Simulation summary

Calculations on Lu2Ge2O5 (space group P-3m1) with rev-vdW-DF2 yield a density of 7.428 g/cm³, a mean distance to the nearest neighbour of 2.271 Å, a lattice constant a of 3.404 Å, a lattice constant c of 12.82 Å and a mean distance from the Lu site to its 3 nearest neighbours of 2.110 Å.
With vdW-DF-cx, we obtain for 6H-carborundum (input structure: variant 2 in space group P63mc) a bulk modulus of 218 GPa. In experiments on SiC (P63mc), the bulk modulus is 226 GPa (6H polytype, single crystal, 300 K, single-crystal XRD in diamond anvil cell).